Calculated properties

Formula, Symmetry, Case, Theory, Aqueous decomposition free energy ΔG_pbx at −0.8 V and pH 7 [eV/atom], Atomic fraction lost to dissolution or gas evolution at pH 7 and −0.8 V (excluding O and H) [%], "Volume of O-bearing solid corrosion products normalized to the volume of material consumed (pH 7, −0.8 V)"
tetragonal Sr4LaSe5, I4/mmm, pH: 7, "a Pourbaix diagram (r2SCAN, with tabulated energies of ions and oxides)", 0.600, 90, 0.00